First-principles data

- CuPd (space group P3m1): WC electronic DOS in a window of about ±0.2 eV centered on the Fermi energy 0.596 states/eV per atom, mean Fermi speed 5.221 10⁵ m/s
- Sc2ZrNbGe2 (space group P-4m2): PBEsol formation energy -0.7 eV per atom
- SrTiSi2O7 (space group Cmcm): HSE12 calculated bandgap 6.3 eV
- Cd3Zn3S2Se4 (space group P3m1), +0.8% uniaxial strain along [1-100]: PBEsol volume per atom 24 Å3/atom
- chalcopyrite AgGaS2 (space group I-42d): BEEF-vdW volume per atom 23 Å3/atom [experiment: volume = 21.15 Å³/atom (diffraction)]
- RuCuAl2 (space group Cmmm): r²SCAN+rVV10 formation energy -0.6 eV per atom
- chalcopyrite AgAlTe2: r²SCAN+SOC calculated bandgap 1.5 eV [experiment: band gap = 2.27 eV]
- Cs2ZnPbCl6 (space group Fm-3m): PBEsol calculated bandgap 2.4 eV
- CrZrWN3 (space group P3m1): PBEsol electronic DOS in a window of about ±0.2 eV centered on the Fermi energy 0.446 states/eV per atom, VRH shear modulus G 170.3 GPa, E_Hill 433.6 GPa, stiffness matrix element C11 576.4 GPa, stiffness matrix element C12 174.9 GPa, stiffness matrix element C13 170.0 GPa
- BaLu2ZnSe5 (space group I4/mcm): PBEsol lowest q = 0 optical phonon frequency ν_opt (minus sign if imaginary) 51.02 cm-1
- BaZrS3 (space group C2/m): r2SCAN volume per atom 26 Å3/atom
- MgZn3Zr4Bi4 (space group I4mm): PET-OMAD-S (machine-learned potential) K0 64 GPa
- Sc3AlSi2 (space group Immm), +2.25% shear strain between [100] and [010]: HSE06 lowest q = 0 optical phonon frequency ν_opt (minus sign if imaginary) 155.7 cm-1
- Cu2SiS3 (space group Cmc21), +2% uniaxial deformation along [100]: r²SCAN+rVV10 strain energy Es 2.291 meV per atom, uniaxial stress (+ tensile, − compressive) 2.147 GPa
- CsAcSe2 (space group P63/mmc), +0.8% biaxial strain in the (11-20) plane: r2SCAN calculated Eg (direct) 2.986 eV
- LiLa2CuO2Se2 (space group P-4m2): PBEsol εs 19